Computed values

Pd3PtNi6 (space group Pm); MS1; net spin moment: 0.69 Bohr magnetons per atom
HfZr3N2 (space group Amm2), (010) surface, 7.6 Å film; DFT (PBEsol); work function: 3.38 eV
PdAg3 intermetallic (space group Pmmn), (100) surface, 9.3 Å thin film; HSE06 hybrid DFT; work function: 4.47 eV
Al2SiTe (space group I-42d); r2SCAN meta-GGA; elastic stiffness constant C33: 92.87 GPa; elastic stiffness constant C44: 41.76 GPa; Poisson's ratio ν_H in the Hill approximation: 0.261; aggregate compressional wave velocity V_P: 5.587 km/s; transverse elastic wave velocity in the polycrystal: 3.176 km/s; elastic Debye temperature θ_D: 353.1 K
ThOs2 (space group Fd-3m), neutral Th vacancy, 24-atom cell; HSE06 hybrid DFT; DOS within ~0.4 eV of E_F: 0.678 states/eV per atom
PtCu3 (space group Pm-3m), Si substituting for Pt, 1 in 8; DFT (PBEsol); DOS within ~0.4 eV of E_F: 0.335 states/eV per atom
Ga4PAs3 (space group P-4m2); DFT (PBEsol); computed maximum gap around the Fermi energy: 0.731 eV; computed electronic gap between occupied and empty levels: 0.731 eV; vs measured: Ga4PAs3 (alloy, F-43m): band gap 1.72 eV (film, photoluminescence)
Re3Ta3S11Cl (space group P1), two solute atoms near each other; HSE06+D3(BJ) (remark: doubtful: the average over energy may be far from the value at the Fermi level itself, and can even change the other way); DOS within ~0.4 eV of E_F: 0.106 states/eV per atom
Y8Ge5Sn (space group I-4), substitutional antimony on the germanium site (SbGe) (site 1 of 2), 1/10 substitution; DFT-LDA (remark: doubtful: it includes the strain energy of another functional's geometry); substitutional energy: -0.42 eV
bismuth telluride (Bi2Te) (space group P-3m1), substitutional manganese on the bismuth site (MnBi) (site 2 of 3), 1/24 substitution; DFT-LDA (remark: doubtful: it includes the strain energy of another functional's geometry); substitutional energy: 0.65 eV
rhombohedral BiBaO3, substitutional lutetium on the barium site (LuBa), 1/6 substitution; r2SCAN meta-GGA; substitutional energy: -1.23 eV
MgHf2O5 (space group Cmcm), (010) surface, 10.3 Å film; DFT (PBEsol); EA: 3.65 eV